First-principles data

When InAlPSb (R3m) is calculated with LDA, the density of states N(E) averaged over approximately EF ± 0.2 eV is 0.083 states/eV per atom. We ran PBE on cinnabar HgTe (P3_121) and found that its a is 4.741 Å, its lattice parameter c is 10.42 Å, its density is 8.062 g/cc, its avg. NN distance rNN is 2.745 Å and its smallest interatomic separation is 2.745 Å. As measured, HgTe (zincblende, F-43m) has a density of 8.12 g/cm³ (300 K). We ran PBE on a (110) film of IrCoAl2 (about 8 Å thick) and found that its density of states N(E) averaged over approximately EF ± 0.2 eV is 0.605 states/eV per atom. We ran HSEsol on a neutral As vacancy (next to 2 Al and 2 In) in In3Al3As5Sb (Cm) (36-atom cell) and found that its largest local spin magnetic moment μ_spin is 0.028 μB. When the (100) surface of TiPtSi2 (Pmn21) (6.0 Å film) is calculated with PBEsol, the avg. NN distance rNN is 2.487 Å, the separation of the film's two opposite outermost atomic planes is 4.285 Å and the smallest interatomic separation is 2.416 Å. When an iodine-for-sulfur substitution (next to 1 Pt and 2 Zr) in a sheet of ZrPtS2Se2 (25% I doping) is calculated with LDA (remark: doubtful), the WF is 5.46 eV. We ran PBE on the TiMoC(11-20) surface (P3m1) (6.0 Å thick) and found that its surface energy σ is 3.00 J m-2. We ran PBEsol on the (110) surface of Fe2Co3Ga (P4/mmm) (8.0 Å film) and found that its surface energy σ is 2.27 J m-2. When neutral antisite tungsten on the titanium sublattice (site 2 of 2) in WTi3C4 (R-3m) (calculated in a cell of 32 atoms) is calculated with r²SCAN, the density of states N(E) averaged over approximately EF ± 0.4 eV is 0.299 states/eV per atom. When the CaMgSi(0 1 0) surface (Pnma) (11.0 Å thick) is calculated with PBEsol, the surface energy σ is 1.10 J m-2. We ran PBE on GeSi7 (P-4m2) (at a (001) biaxial strain of -3%) and found that its calculated maximum gap around the Fermi energy is 0.234 eV and its calculated HOMO-LUMO gap is 0.234 eV. We ran PBE on neutral antisite antimony on the gallium sublattice in CuAu-ordered InGaSb2 (P-4m2) (calculated in a cell of 32 atoms) (remark: doubtful) and found that its total spin magnetic moment of the cell is 0.464 μB and its largest local spin magnetic moment μ_spin is 0.103 μB. When the Cu2SeBr(11-20) surface (R3m) (3.9 Å thick) is calculated with PBEsol, the WF is 5.45 eV. When a two-dimensional crystal of PbBr2 (P-3m1) (1-layer) is calculated with LDA, the calculated band gap is 2.63 eV. In experiments on bulk PbBr2 (Pnma), the optical gap is 3.97 eV (8 K, polarized reflectance). When a neutral vacancy on the silicon sublattice in Ge3Si (P6_3mc) (calculated in a cell of 32 atoms) is calculated with PBE, the calculated HOMO-LUMO gap is 0.000 eV. When a two-dimensional crystal of NbSe2 (P6_3/mmc) (2L) is calculated with optB88-vdW, the WF is 5.72 eV. In experiments on NbSe2 (P63/mmc), the work function is 5.9 eV.